Computed values

Formula & Space group & Case & Functional & Remark & Result & lab value \\
\hline
CaIn2O4 & Fd-3m & - & DFT-HSE06 & - & theoretical direct gap E$_{g}$^dir 3.58 eV; calculated density 5.57 g/cm³; formation energy with respect to competing phases -21 meV per atom & CaIn2O4 (orthorhombic, Pnma): band gap 3.88 eV (powder, diffuse reflectance) \\
tetraarsenic pentasulfide & P2$_{1}$/m & - & r2SCAN+D4 & - & volume per atom 25.6 Å³ per atom & volume 25.17 Å³/atom (diffraction) \\
Hf$_{2}$TiO$_{6}$ & Pbcn & - & DFT-HSE06 & - & theoretical direct gap E$_{g}$^dir 5.18 eV; calculated density 8.09 g/cm³; formation energy with respect to competing phases 26 meV per atom & - \\
arsenopyrite-type RuAsS & - & - & r2SCAN+rVV10 & - & calculated density 7.15 g/cm³; formation energy with respect to competing phases -17 meV per atom; cohesive energy 4.90 eV per atom & density 7.08 g/cm³ (ruarsite) \\
HfMoAl & Imma & - & DFT-r2SCAN & - & magnetization M 0.00 Bohr magnetons per atom & - \\
silica & Fd$\bar{3}$m & - & DFT-HSE06 & - & theoretical direct gap E$_{g}$^dir 7.16 eV & SiO2 (P42/mnm): optical gap 8.75 eV (single crystal, 290 K, optical absorption threshold) \\
BiSeS5 & P1 & - & r2SCAN+rVV10 & - & magnetization M 0.00 Bohr magnetons per atom & - \\
KEr$_{2}$CuSe$_{4}$ & Cmcm & - & DFT-HSE06 & 4f levels left out & theoretical direct gap E$_{g}$^dir 1.98 eV; theoretical SOC-corrected band gap 1.71 eV & - \\
BiAuMo$_{2}$O$_{8}$ & C2/m & - & r2SCAN+rVV10 & - & electron effective mass 2.82 mₑ & - \\
Ge$_{2}$ON$_{2}$ & Cmc2$_{1}$ & - & DFT-r2SCAN & - & heat of formation -0.66 eV per atom & - \\
RbZr$_{4}$S$_{8}$ & R$\bar{3}$m & - & DFT-r2SCAN & - & magnetization M 0.00 Bohr magnetons per atom & - \\
Hg$_{2}$Cd$_{2}$ZnSe$_{5}$ & I$\bar{4}$m2 & - & r2SCAN+rVV10 & - & formation energy of the most stable exchange antisite pair -0.10 eV & - \\
Li$_{3}$MgAl$_{2}$ & P2$_{1}$/m & - & r2SCAN+rVV10 & - & B$_{0}$ 36 GPa & - \\
MgHg$_{2}$ (110) surface & I4/mmm & - & DFT-r2SCAN & - & electron work function 3.95 eV & - \\
Ca$_{3}$Ni$_{2}$Ga$_{3}$ (001) surface & Cmcm & slab: large & RPBE & - & CO adsorption energy using the revised PBE functional of Hammer, Hansen and Nørskov -1.57 eV & - \\
Y$_{8}$MnSc$_{18}$N$_{27}$ & C2/m & - & r2SCANh & - & volume per atom 12.2 Å³ per atom & - \\
FeAl31Bi16P16 & C2 & - & r2SCAN+rVV10 & - & maximum magnetic moment on an individual atom 3.39 μB; magnetic polarization J 0.00 T; min(E$_{non}$-FM) − E$_{FM}$ -7 meV per magnetic atom & - \\
Sr7Cu16TiO24 & Cm & - & DFT-r2SCAN & - & volume per atom 12.9 Å³ per atom & - \\
MnAl2Si & P21/c & - & r2SCAN+rVV10 & - & magnetization M 0.00 Bohr magnetons per atom & - \\
AgPS & Pnma & - & DFT-HSE06 & - & theoretical direct gap E$_{g}$^dir 1.05 eV & - \\
BaAu$_{2}$In$_{2}$ (111) surface & Pnma & - & DFT-r2SCAN & - & specific surface energy 0.71 J/m^2 & - \\
SrPd$_{2}$Pt$_{3}$ (10$\bar{1}$0) surface & P6/mmm & - & DFT-PBEsol & - & specific surface energy 1.65 J/m^2 & - \\
TiRh$_{4}$CdIn$_{2}$ & I4/mmm & - & DFT-r2SCAN & - & G-modulus 59 GPa; modulus of elasticity 161 GPa & - \\
InGaO2 & Pbca & - & DFT-r2SCAN & - & calculated density 6.03 g/cm³; formation energy with respect to competing phases 183 meV per atom; cohesive energy 4.24 eV per atom & - \\